Simulation summary

We ran HSE on tetragonal K5AgO2Se [No. 123] and found that its calculated smallest direct gap is 2.836 eV, its harmonic mean of the directional hole effective masses is 1.961 m0, its G_VRH is 11.56 GPa, its aggregate Young's modulus Y (VRH) is 30.10 GPa, its C11 is 46.28 GPa and its C12 is 8.33 GPa.
When monoclinic C10H2Cl2O2S2 [No. 14] (at 6 GPa) is calculated with N12-SX, the calculated smallest direct gap is 0.926 eV.
When orthorhombic C2N2Te3 [No. 62] is calculated with HSE06+D3(BJ), the calculated smallest direct gap is 2.308 eV.
We ran LDA on trigonal YbCd2P2 [No. 164] (remark: 4f levels left out) and found that its calculated smallest direct gap is 0.790 eV.
We ran LDA on monoclinic Cd5HgS5Se [No. 8] and found that its calculated smallest direct gap is 0.439 eV.
We ran GGA-PBEsol on monoclinic Mg4ZnCdSe6 [No. 5] and found that its calculated smallest direct gap is 0.562 eV.
We ran WC on rhombohedral Cd4PbS5 [No. 160] and found that its calculated smallest direct gap is 1.345 eV.
When In2AlPAs2 [P3m1] (at 6 GPa) is calculated with GGA-PBEsol, the calculated smallest direct gap is 0.764 eV.
When triclinic C16H22O8 [No. 2] (at 1 GPa) is calculated with evGW@r2SCAN, the calculated smallest direct gap is 6.173 eV.
Experiment gives Cu2HgSnS4 (I-42m) at ambient pressure an optical gap of 0.9 eV (at an unstated temperature). When stannite Cu2HgSnS4 (at 2 GPa) is calculated with HSE, the calculated smallest direct gap is 0.787 eV and the median optical transition energy E_med is 4.728 eV.
We ran SCAN on rhombohedral ZnInAsSe [No. 160] and found that its calculated smallest direct gap is 0.455 eV.
We ran DSH on monoclinic C12H16CdN2O8 [No. 12] (at 1.5 GPa) and found that its calculated smallest direct gap is 6.434 eV.